perovskite KMgF3 (Pm-3m, No. 221), under 6 GPa; DFT (PBEsol); unit-cell parameter a 3.894 Å; D_calc 3.386 g/cm3; average nearest-neighbor distance ⟨dNN⟩ 2.108 Å; shortest K–X distance (X in the first shell) 2.754 Å; first-shell K bond distance (max.) 2.754 Å; dilatation ΔV/V -6.661 %; vs experimental value: KMgF3 (Pm-3m) at ambient pressure: a = 3.99 Å (diffraction); KMgF3 (cubic perovskite, Pm-3m) at ambient pressure: density 3.188 g/cm³ (293 K, X-ray density)
yttrium boride (YB6) (Pm-3m, No. 221); r2SCAN meta-GGA; unit-cell parameter a 4.089 Å; D_calc 3.734 g/cm3; average nearest-neighbor distance ⟨dNN⟩ 1.824 Å; vs experimental value: a = 4.103 Å (polycrystal), density 3.67 g/cm³ (CaB6 type)
lithium bismuth antimonide (Li6BiSb) (Pmmn, No. 59), m/n superlattice, m = 2, n = 2; r2SCAN meta-GGA (remark: doubtful); unit-cell parameter a 4.670 Å
Ti-Ta-Nb-Al compound TiTaNbAl5 (P4/mmm, No. 123); r2SCAN meta-GGA; unit-cell parameter a 3.946 Å; c-axis length 8.272 Å; D_calc 5.886 g/cm3; average nearest-neighbor distance ⟨dNN⟩ 2.790 Å
CaF2-type PtGa2; DFT (PBEsol); unit-cell parameter a 5.919 Å; D_calc 10.71 g/cm3; average nearest-neighbor distance ⟨dNN⟩ 2.563 Å; shortest Ga–X distance (X in the first shell) 2.563 Å; first-shell Ga bond distance (max.) 2.563 Å; vs experimental value: a = 5.92 Å (fluorite, 298 K)
NaNCO (R3m); r2SCAN meta-GGA; unit-cell parameter a 3.561 Å; c-axis length 15.07 Å; D_calc 1.956 g/cm3; average nearest-neighbor distance ⟨dNN⟩ 1.504 Å; shortest N–X distance (X in the first shell) 1.186 Å; first-shell N bond distance (max.) 1.186 Å; vs experimental value: a = 3.576, c = 15.1 Å, density 1.937 g/cm³ (F5_1 type)
wurtzite InN (P63mc, No. 186); DFT (PBEsol); unit-cell parameter a 3.531 Å; c-axis length 5.703 Å; D_calc 6.947 g/cm3; average nearest-neighbor distance ⟨dNN⟩ 2.152 Å; shortest In–X distance (X in the first shell) 2.152 Å; first-shell In bond distance (max.) 2.161 Å; vs experimental value: a = 3.54, c = 5.74 Å (wurtzite), density 6.88 g/cm³ (hexagonal, 298 K)
CdZnS2 (P-4m2), at 2 GPa; DFT (PBEsol); unit-cell parameter a 3.894 Å; c-axis length 5.616 Å; D_calc 4.718 g/cm3; average nearest-neighbor distance ⟨dNN⟩ 2.360 Å; shortest S–X distance (X in the first shell) 2.318 Å; first-shell S bond distance (max.) 2.489 Å
CsBr2F (P4/mmm), +2% biaxial strain in the (001) plane; r2SCAN meta-GGA; unit-cell parameter a 4.356 Å; c-axis length 7.302 Å; D_calc 3.735 g/cm3; average nearest-neighbor distance ⟨dNN⟩ 2.573 Å; shortest F–X distance (X in the first shell) 2.464 Å; first-shell F bond distance (max.) 2.464 Å
vacancy-ordered double perovskite Cs2SnCl6; DFT (PBEsol); unit-cell parameter a 10.35 Å; D_calc 3.582 g/cm3; average nearest-neighbor distance ⟨dNN⟩ 2.719 Å; shortest Cl–X distance (X in the first shell) 2.451 Å; first-shell Cl bond distance (max.) 2.451 Å; vs experimental value: a = 10.382 Å
hcp Ag (P63/mmc, No. 194), under 3 GPa; DFT (PBEsol); unit-cell parameter a 2.829 Å; c-axis length 4.699 Å; D_calc 11.00 g/cm3; average nearest-neighbor distance ⟨dNN⟩ 2.829 Å; shortest Ag–X distance (X in the first shell) 2.829 Å; first-shell Ag bond distance (max.) 2.861 Å; vs experimental value: Ag (Fm-3m) at ambient pressure: density 10.53 g/cm³ (cast); Ag (P63/mmc) at ambient pressure: a = 2.93, c = 4.79 Å (diffraction)
AlBNP (P3m1), at 2 GPa; DFT (PBEsol); unit-cell parameter a 3.147 Å; c-axis length 5.289 Å; D_calc 3.030 g/cm3; average nearest-neighbor distance ⟨dNN⟩ 1.761 Å; shortest N–X distance (X in the first shell) 1.588 Å; first-shell N bond distance (max.) 1.588 Å